Computed values

- Zr2TaFe [P4mm]: r2SCAN length of lattice vector a 3.140 Å, lattice constant c 7.556 Å, calculated density 9.346 g/cm3, average nearest-neighbor distance 2.772 Å, minimum distance between any two atoms 2.606 Å
- K2MgC2O6 [R-3m]: r2SCAN length of lattice vector a 5.153 Å, lattice constant c 17.18 Å; vs measured: a = 5.155, c = 17.31 Å (298 K, synchrotron powder XRD)
- CePdSb [P63/mmc], Ag substituting for Pd, 12.5% Ag: PBEsol length of lattice vector a 4.574 Å, lattice constant c 7.761 Å, ⟨d⟩ from the doped site to its 3 NNs 2.674 Å, change in average atomic volume 0.603 %
- stannite-type Cu2CdSnS4, Ca on the Cu site (Ca_Cu), 12.5% Ca doping: PBEsol calculated largest spacing between adjacent energy levels near the Fermi level 0.435 eV, calculated energy gap between occupied and unoccupied states 0.000 eV; vs measured: undoped Cu2CdSnS4 (tetragonal, I-42m): band gap = 1.39 eV
- Fe2CoGe [F-43m], Ni on the Co site (Ni_Co), 1 out of 8: vdW-DF2 DOS within ~0.4 eV of EF 0.687 states/eV per atom, spin polarisation near the Fermi level -14.55 %, net spin magnetisation per cell 40.42 μB, maximum local spin moment 2.586 μB
- AgBi3O4Br2 [Amm2]: PBE0-1/3 calculated largest spacing between adjacent energy levels near the Fermi level 4.377 eV, calculated energy gap between occupied and unoccupied states 4.377 eV
- K2UO4 [I4/mmm], (001) facet, film 6.6 angstroms in thickness: r2SCAN+D3(BJ)-ATM E_vac − E_CBM 1.87 eV
- La3GeS2 [Immm], (010) surface, 8.9 Å film: r2SCAN DOS within ~0.2 eV of EF 0.361 states/eV per atom
- Cu2HgSiTe3S [Cm]: r2SCAN average volume per atom 25.7 Å^3/atom
- Ta2NbV2N5 [P3m1], W on the vanadium site (W_V) (site 1 of 2), 1 out of 8: PBEsol energy of substitution 1.24 eV
- Ga4Se3Te3 [Cm], (010) facet, film 8.1 angstroms in thickness: HSE06 average nearest-neighbor distance 2.414 Å, film thickness (nucleus to nucleus) 7.554 Å, minimum distance between any two atoms 2.327 Å
- Sr2Pd2Ga [Immm], (100) facet, film 6.5 angstroms in thickness: r2SCAN DOS within ~0.2 eV of EF 0.620 states/eV per atom
- Rh2Te [P31m], neutral Te on the Rh site (Te_Rh) (4-fold site), supercell of 27 atoms: r2SCAN (remark: doubtful: a label or description may not fit the structure that was computed) DOS within ~0.4 eV of EF 0.438 states/eV per atom
- Pb2CdSe2Te [Immm], (010) surface, 12.1 Å film: optB86b-vdW E_vac − E_CBM 4.26 eV
- LaGa6Al [P4/mmm], neutral H interstitial, 32-atom cell: PBEsol DOS within ~0.4 eV of EF 0.352 states/eV per atom
- Ti2TaP [Cmcm]: r2SCAN+D3(BJ) E_form -0.90 eV atom⁻¹
- Al2B2P3Sb [R3m], (11-20) facet, film 7.3 angstroms in thickness: PET-OMat-S (machine-learned potential) surface energy per unit area 0.76 J m⁻²
- VSn [P6/mmm], (10-10) facet, film 12.5 angstroms in thickness: PBEsol electron work function 4.24 eV
- Ir2CuO6 [P4_2/mnm], (100) facet, film 6.7 angstroms in thickness: PBEsol DOS within ~0.2 eV of EF 0.608 states/eV per atom
- Hf4Zr2CN5 [C2/m]: HSE06 DOS within ~0.4 eV of EF 0.242 states/eV per atom
- Ag4C4N4Te3S [Pm]: PET-MAD-S 1.6 (machine-learned potential) average volume per atom 24.2 Å^3/atom
- Fr2SnI4 [I4/mmm], (100) facet, film 6.1 angstroms in thickness: MS0 (remark: doubtful: it includes the strain energy of another functional's geometry) surface energy per unit area 0.06 J m⁻²
- UFe2B6 [Immm]: PBEsol DOS within ~0.4 eV of EF 0.753 states/eV per atom, spin polarisation near the Fermi level 18.00 %, maximum local spin moment 0.729 μB
- Ti2NbRu6Al3 [P-3m1], Mn substituting for Nb, 1 in 4: HSEsol DOS within ~0.4 eV of EF 0.515 states/eV per atom, spin polarisation near the Fermi level 0.71 %, maximum local spin moment 3.668 μB